DFT (PBE) predicts that Al5P3As2 (R3m) has a transverse acoustic velocity v$_T$ in polycrystalline form of 3.919 km/s and a Debye temperature from elastic constants of 463.5 K. DFT (PBE) predicts that BiScAl$_2$O$_6$ (I$\bar{4}$2m, tetragonal) has an electron effective mass of 0.30 mₑ. DFT (PBEsol) predicts that GaB$_3$N$_2$P$_2$ (Amm2, orthorhombic) (external pressure of 1.5 GPa) has a cell volume per atom of 10.2 Å³/atom. r2SCAN meta-GGA predicts that Al2LuO6Y (Imm2) has an electron effective mass of 0.80 mₑ. Experimentally, CoPt (P4/mmm) has a net moment of 1.2 μB/atom. DFT (PBEsol) gives L11 CoPt (R$\bar{3}$m, rhombohedral) (in the ferromagnetic phase) a magnetic moment of 1.05 μB/atom. DFT-LDA predicts that ordered Cd$_{0.25}$Zn$_{0.75}$S (P3m1, trigonal) has a cell volume per atom of 20.0 Å³/atom. PBE+D3 gives CaLuB$_6$C$_6$ (R3m, rhombohedral) (remark: doubtful) an electronic DOS in a window of about ±0.4 eV centered on the Fermi energy of 0.251 states/eV per atom. DFT (PBEsol) gives Ga$_7$N$_2$P$_3$As$_2$ (Cm, monoclinic) a directional harmonic mean hole mass ⟨1/m$_h$*⟩⁻¹ of 0.134 mₑ. WC gives ZrGeTi2O8 (P3) (at 8 GPa) a theoretical minimum vertical band gap of 4.570 eV. RPBE+SOC predicts that GeSb (Fm-3m) (+2% biaxial strain in the (001) plane) has a ⟨v$_F$⟩ of 13.27 10⁵ m/s. r2SCAN meta-GGA predicts that Ni$_5$Li$_4$Ga (P4/m, tetragonal) (remark: doubtful) has an electronic DOS in a window of about ±0.2 eV centered on the Fermi energy of 0.468 states/eV per atom. DFT (PBEsol) predicts that ordered Si$_{2.5}$Ge$_{0.5}$N$_4$ (Pm, monoclinic) has a cell volume per atom of 10.8 Å³/atom. DFT (PBE) predicts that Li$_2$CoMn$_3$O$_8$ (R$\bar{3}$m, rhombohedral) (+3% axial strain in the [11$\bar{2}$0] direction) has a cell volume per atom of 9.7 Å³/atom. rigid-ion Morse (force field) predicts that rock-salt ZnO (Fm-3m) (+1% biaxial strain in the (001) plane, other dimensions held) has a strain-induced change in total energy of 2.411 meV per atom and a direction-averaged in-plane stress σ$_{ip}$ (positive for tension) of 4.123 GPa. DFT (PBEsol) gives NbW$_2$MoSi$_8$ (Cmmm, orthorhombic) (+3% biaxial strain parallel to (100)) a strain-induced change in total energy of 38.40 meV per atom and a direction-averaged in-plane stress σ$_{ip}$ (positive for tension) of 14.22 GPa. HSE06 hybrid DFT gives HfZr3O8 (Pm) a theoretical minimum vertical band gap of 6.071 eV.